crystal, symmetry, system, experiment, theory, result
CaLaAuZn, F-43m, -, -, r2SCAN meta-GGA, lattice constant a 7.390 angstrom; ρ 7.263 g/cm3; average distance from each atom to its closest neighbor 3.200 angstrom
Si2CGe, P63mc, -2.25% biaxial strain in the (0001) plane, -, r2SCAN meta-GGA, lattice constant a 3.382 angstrom; cell parameter along the c axis 11.87 angstrom; ρ 3.979 g/cm3; average distance from each atom to its closest neighbor 2.025 angstrom; shortest Si–neighbor distance in the first coordination shell 1.913 angstrom; longest Si–neighbour distance in the first coordination sphere 2.026 angstrom
Rb2CsKAg4Te4, C2/m, -, -, HSE06 hybrid DFT, lattice constant a 22.66 angstrom; b 4.827 angstrom; cell parameter along the c axis 8.374 angstrom; ρ 5.006 g/cm3; average distance from each atom to its closest neighbor 3.122 angstrom; angle between the a and c axes of the conventional cell 111.5 °
VFeCoGa, F-43m, -, "a = 5.806 Å (polycrystal, 295 K, powder XRD)", DFT (PBEsol), lattice constant a 5.664 angstrom; ρ 8.606 g/cm3; average distance from each atom to its closest neighbor 2.453 angstrom
Cu2HgSiSeTe3, Cm, uniaxially strained by -1.2% along [100], -, r2SCAN meta-GGA, lattice constant a 8.454 angstrom; b 8.581 angstrom; cell parameter along the c axis 7.169 angstrom; ρ 6.409 g/cm3; average distance from each atom to its closest neighbor 2.489 angstrom; shortest Cu–neighbor distance in the first coordination shell 2.424 angstrom
NbMo4, P-1, -, -, r2SCAN meta-GGA, lattice constant a 3.181 angstrom; b 5.270 angstrom; cell parameter along the c axis 5.268 angstrom; ρ 9.862 g/cm3; average distance from each atom to its closest neighbor 2.737 angstrom; average nearest-neighbor distance around Nb (CN = 8) 2.770 angstrom
CdZn4SeTe4, Imm2, -, -, r2SCAN meta-GGA, lattice constant a 4.328 angstrom; b 21.54 angstrom; cell parameter along the c axis 6.128 angstrom; ρ 5.601 g/cm3; average distance from each atom to its closest neighbor 2.592 angstrom
Al6P5As, P-4m2, uniaxially strained by -0.8% along [001], -, r2SCAN meta-GGA, lattice constant a 3.905 angstrom; cell parameter along the c axis 16.37 angstrom; ρ 2.605 g/cm3; average distance from each atom to its closest neighbor 2.377 angstrom; shortest As–neighbor distance in the first coordination shell 2.429 angstrom; longest As–neighbour distance in the first coordination sphere 2.429 angstrom
ordered Cd0.6Zn0.4Te, I-4m2, -, -, HSE06 hybrid DFT, lattice constant a 4.508 angstrom; cell parameter along the c axis 32.18 angstrom; ρ 5.615 g/cm3; average distance from each atom to its closest neighbor 2.743 angstrom
WAlS4, Cmmm, -, -, r2SCAN meta-GGA, lattice constant a 7.915 angstrom; b 8.426 angstrom; cell parameter along the c axis 3.427 angstrom; ρ 4.927 g/cm3; average distance from each atom to its closest neighbor 2.352 angstrom; average nearest-neighbor distance around S (CN = 3) 2.393 angstrom
CaLa2ZrO6, R3, -, -, r2SCAN meta-GGA, lattice constant a 5.932 angstrom; cell parameter along the c axis 14.76 angstrom; ρ 5.594 g/cm3; average distance from each atom to its closest neighbor 2.181 angstrom
LaTiNi2Ge2, P-3m1, -, -, r2SCAN meta-GGA, lattice constant a 4.108 angstrom; cell parameter along the c axis 7.113 angstrom; ρ 7.180 g/cm3; average distance from each atom to its closest neighbor 2.563 angstrom
RbKNaTiOF5, Imm2, -, -, HSE06 hybrid DFT, lattice constant a 5.970 angstrom; b 5.978 angstrom; cell parameter along the c axis 8.503 angstrom; ρ 3.353 g/cm3; average distance from each atom to its closest neighbor 2.138 angstrom
Ti2MoAl3, P2/m, -, -, r2SCAN meta-GGA, lattice constant a 4.057 angstrom; b 4.213 angstrom; cell parameter along the c axis 5.837 angstrom; ρ 4.838 g/cm3; average distance from each atom to its closest neighbor 2.700 angstrom; average nearest-neighbor distance around Mo (CN = 12) 2.795 angstrom
IrSnSe4, C2/m, +0.8% biaxial strain in the (100) plane, -, r²SCAN+D3(BJ), lattice constant a 11.46 angstrom; b 3.743 angstrom; cell parameter along the c axis 6.700 angstrom; ρ 7.426 g/cm3; average distance from each atom to its closest neighbor 2.525 angstrom; shortest Sn–neighbor distance in the first coordination shell 2.712 angstrom
Bi2OS2, P4/nmm, +1% (001) biaxial strain, "unstrained Bi2OS2 (tetragonal layered, CeOBiS2 type, P4/nmm): a = 3.961, c = 13.802 Å (300 K, synchrotron powder XRD)", HSE06+D3, lattice constant a 3.967 angstrom; cell parameter along the c axis 13.86 angstrom; ρ 7.588 g/cm3; average distance from each atom to its closest neighbor 2.495 angstrom; shortest O–neighbor distance in the first coordination shell 2.336 angstrom; longest O–neighbour distance in the first coordination sphere 2.336 angstrom
MgPd5, Cmmm, -1.2% (001) biaxial strain, -, r2SCAN meta-GGA, lattice constant a 3.814 angstrom; b 11.72 angstrom; cell parameter along the c axis 4.008 angstrom; ρ 10.31 g/cm3; average distance from each atom to its closest neighbor 2.725 angstrom; shortest Pd–neighbor distance in the first coordination shell 2.720 angstrom
CoInSi, P21/m, +2% biaxial strain in the (010) plane, -, r2SCAN meta-GGA, lattice constant a 4.719 angstrom; b 3.878 angstrom; cell parameter along the c axis 5.394 angstrom; ρ 7.125 g/cm3; average distance from each atom to its closest neighbor 2.416 angstrom; shortest Si–neighbor distance in the first coordination shell 2.281 angstrom
Pb6SSe5, C2/m, +1% (100) biaxial strain, -, HSE06 hybrid DFT, lattice constant a 7.459 angstrom; b 13.15 angstrom; cell parameter along the c axis 7.594 angstrom; ρ 7.914 g/cm3; average distance from each atom to its closest neighbor 3.046 angstrom; shortest Se–neighbor distance in the first coordination shell 3.070 angstrom
MoCl6, R-3, external pressure of 8 GPa, -, r²SCAN+rVV10, lattice constant a 5.562 angstrom; cell parameter along the c axis 15.39 angstrom; ρ 3.728 g/cm3; average distance from each atom to its closest neighbor 2.269 angstrom; average distance from the Cl site to the atoms in its nearest-neighbour shell 2.269 angstrom
wurtzite H4NF, -, external pressure of 3 GPa, "H4NF (solid, P63mc) at ambient pressure: density = 1.01 g/cm³; H4NF (wurtzite, P63mc) at ambient pressure: a = 4.439, c = 7.165 Å (298 K)", HSE06 hybrid DFT, lattice constant a 4.310 angstrom; cell parameter along the c axis 6.955 angstrom; ρ 1.099 g/cm3; average distance from each atom to its closest neighbor 1.130 angstrom; shortest N–neighbor distance in the first coordination shell 1.038 angstrom; longest N–neighbour distance in the first coordination sphere 1.038 angstrom
SnTiO3, P2_1/m, -, -, r²SCAN+rVV10, lattice constant a 6.150 angstrom; b 3.658 angstrom; cell parameter along the c axis 6.703 angstrom; ρ 5.076 g/cm3; average distance from each atom to its closest neighbor 1.888 angstrom; angle between the a and c axes of the conventional cell 111.4 °
layered antiperovskite Li7O2Br3, I4/mmm, -, "a = 4.035, c = 21.61 Å (diffraction)", r2SCAN meta-GGA, lattice constant a 3.931 angstrom; cell parameter along the c axis 21.61 angstrom; ρ 3.184 g/cm3; average distance from each atom to its closest neighbor 2.145 angstrom
Na2LiSb, F-43m, -, -, HSE06 hybrid DFT, lattice constant a 7.162 angstrom; ρ 3.158 g/cm3; average distance from each atom to its closest neighbor 3.101 angstrom